CaMgO₂ (space group No. 166), neutral native O interstitial (Oᵢ), 28-atom host supercell, chemical potentials taken from the elemental phases / r²SCAN (remark: doubtful: it includes the strain energy of another functional's geometry) / formation energy: 1.76 eV
In2SbAsSeTe5 (space group Pm) / PBE+D3(BJ) / density: 6.620 g/cm³ / mean distance to the nearest neighbour: 2.890 Å / lattice constant a: 7.187 Å / lattice constant b: 4.165 Å / lattice constant c: 9.883 Å / β of the conventional cell: 104.2 °
PbCl2-type thorium dioxide, neutral Th vacancy defect (Vac(Th)), supercell size: 24 atoms / r²SCAN / net spin moment of the cell: 4 μB / largest spin moment on one atom: 0.868 μB
CoIn₂Ni (space group No. 123), (110) surface plane, 6.6 Å thin film / r²SCAN (remark: doubtful: it includes the strain energy of another functional's geometry) / surface energy: 1.11 J/m2
Nb₂Re₂ScTa (space group No. 44) / r²SCAN / formation energy: -0.18 eV/atom
BiSbSeTe₂ (space group No. 160), two-dimensional structure, 3L / PBE+D3(BJ) (remark: doubtful) / ionization energy: 5.48 eV
LiH (space group Fm-3m), (110) surface, 9.9 Å film / PBE / surface energy: 0.81 J/m2
MnP-type palladium monosilicide, (001) surface plane, 15.2 Å thin film / PBEsol / mean distance to the nearest neighbour: 2.421 Å / distance between the film's outermost nuclei: 14.06 Å / shortest distance between two atoms: 2.398 Å
AgLi, film, in (101̄0) orientation,, ~8 Å thick / PBE / density of states within about 0.2 eV of the Fermi level: 0.316 states/eV per atom
ε-TiH2 (space group I4/mmm), (101) surface, 12.7 Å film / PBE / distance between the film's outermost nuclei: 11.91 Å / shortest distance between two atoms: 1.885 Å
MoSSe (space group No. 187) / LDA / calculated widest gap near the Fermi level: 0.577 eV / calculated gap between filled and empty levels: 0.577 eV; vs observed: MoSSe (P3m1): optical gap = 1.68 eV (film, 1 layer, photoluminescence)
Cl₂H₄MnO₂ (space group No. 12) / r²SCAN (remark: not the ground state) / lattice constant a: 7.341 Å / lattice constant b: 8.654 Å / lattice constant c: 3.686 Å; vs observed: a = 7.406, b = 8.803, c = 3.688 Å (298 K, X-ray powder diffraction, on the paper's own axes)
AsGa₂Sb (space group No. 26) / MACE-MPA-0+D3(BJ) (machine-learned potential) / volume: 25.7 Å³/atom
rock-salt vanadium carbide, (001) surface plane, 16.5 Å thin film / SevenNet-0 (machine-learned potential) / surface energy: 1.46 J/m2; vs observed: VC (Fm-3m): mean surface energy = 1.35 J/m²
CGe₃ (space group No. 156), (112̄0) surface plane, 3.6 Å thin film / PBEsol / surface energy: 0.48 J/m2
wurtzite zinc oxide, N atom occupying an O lattice site (N(O)), 12.5% N-doped / PBEsol (remark: doubtful: the moment doesn't fit the electron count, so bands are partly filled on this k-mesh) / net spin moment of the cell: 0.609 μB / largest spin moment on one atom: 0.212 μB